Computed values

Within r2SCAN+SOC, Zr2TaMoC4 in R3m is found to have a computed band gap of 0.0 eV.
Within optPBE-vdW, the (11-20) surface of Ni2RhTe6 in P-31m, no. 162 (film thickness 6.7 Å) is found to have a computed band gap of 0.0 eV.
Within HISS+SOC, the (110) surface of Ba2Bi2S5 in C2/m (9.7 Å film) is found to have a computed band gap of 1.9 eV.
Within PBEsol, L21 InPd2Zr is found to have a computed band gap of 0.0 eV. Measurements on it find a band gap of 0 eV (Heusler, a metal, no gap).
The (100) surface of CoIr2 in C2/m, no. 12 (film thickness 18.6 Å) was studied in HSE06, where its computed band gap equals 0.0 eV.
Within r²SCAN, the (10-10) surface of InPd2Sr in P63/mmc, no. 194 (film thickness 4.0 Å) is found to have a computed band gap of 0.0 eV.
A (110) film of Ca2Sn2AsP (about 12 Å thick) was studied in HSE06, where its computed band gap equals 0.0 eV.
Within r²SCAN, PdIr4Nb5 in P4/mmm, no. 123 is found to have a computed band gap of 0.0 eV.
Within TM, a sheet of SnI2O6F2 in P21, no. 4 (N = 2 layers) is found to have a computed band gap of 3.6 eV. Measurements on bulk SnI2O6F2 (P21) find a band gap of 4.08 eV.
Within HSE06, Ag3Y3Cd5Mg in Imm2, no. 44 is found to have a computed band gap of 0.0 eV.
ZnSr2P2 in Ibam, no. 72 was studied in HSE06, where its computed band gap equals 1.4 eV.
Within r²SCAN, Ti4SiCN in Cmc21, no. 36 is found to have a computed band gap of 0.0 eV.
Within HSE06, the (101) surface of SnAg4La5 in P4/mmm, no. 123 (film thickness 14.6 Å) is found to have a computed band gap of 0.0 eV.
Within sX-LDA, Sr4SbBr5 in C2/m, no. 12 is found to have a computed band gap of 1.7 eV.
A sheet of SbSe2 in C2/m (2 layers) was studied in HSE06+D3, where its computed band gap equals 1.5 eV.
Within PBEsol, the (10-10) surface of CuAu2Y3Mg3 in P-62m, no. 189 (film thickness 6.5 Å) is found to have a computed band gap of 0.0 eV.
The (10-10) surface of AlGa5N3As3 in P31m, no. 157 (film thickness 5.3 Å) was studied in PBEsol, where its computed band gap equals 0.7 eV.
Within HISS, the (100) surface of SnBe2SiP4 in I-4, no. 82 (film thickness 7.8 Å) is found to have a computed band gap of 0.0 eV.
CePdIn4 in Cmcm was studied in BEEF-vdW, where its computed band gap equals 0.0 eV.
Within r2SCAN+rVV10, the (10-10) surface of Al3Pd2RhZr3 in P-62m, no. 189 (film thickness 18.5 Å) is found to have a computed band gap of 0.0 eV.
Within HSE06, the (110) surface of CrCs4Te4 in I-42m, no. 121 (film thickness 5.3 Å) (remark: doubtful: the step to a band edge, which was taken from another method's bands, may not hold here) is found to have a computed band gap of 1.0 eV.
Within HSE06, L12 Ni3Cr is found to have a computed band gap of 0.0 eV.
Within HSE03, the (010) surface of SnGe2SeTe2 in Cm, no. 8 (film thickness 8.4 Å) (remark: doubtful: the k-mesh, or the interpolation on it, may be too coarse) is found to have a computed band gap of 0.6 eV.
Within r²SCAN, the (010) surface of Ga2AlB2As5 in Cm (5.6 Å film) is found to have a computed band gap of 0.5 eV.
SnZnTe2 in Pmmn was studied in HSE06, where its computed band gap equals 0.0 eV.
The (010) surface of BeGeN2 in Pna21, no. 33 (film thickness 11.8 Å) was studied in HISS+SOC, where its computed band gap equals 4.6 eV. When bulk BeGeN2 (Pmc21) is measured, the band gap is 4.9 eV (powder, diffuse reflectance).
Within PBEsol, the (001) surface of Au2ScSi in Cmcm, no. 63 (film thickness 3.5 Å) is found to have a computed band gap of 0.0 eV.
Within r2SCAN+D3(BJ)-ATM, Ru8V in I4/mmm, no. 139 is found to have a computed band gap of 0.0 eV.
Within PBEsol, the (11-20) surface of ScMgS2 in R-3m, no. 166 (film thickness 7.2 Å) is found to have a computed band gap of 0.0 eV.
ZnTi2O in Cmcm, no. 63 was studied in v2-sregTM, where its computed band gap equals 0.0 eV.
The (10-10) surface of PbCa2Br6 in P-31m, no. 162 (film thickness 18.9 Å) was studied in r²SCAN, where its computed band gap equals 4.1 eV.
A (11-20) film of LaAuCu2 (about 9 Å thick (on the ordered crystal's own axes), with Ag for the outermost Au) was studied in EV93, where its computed band gap equals 0.0 eV.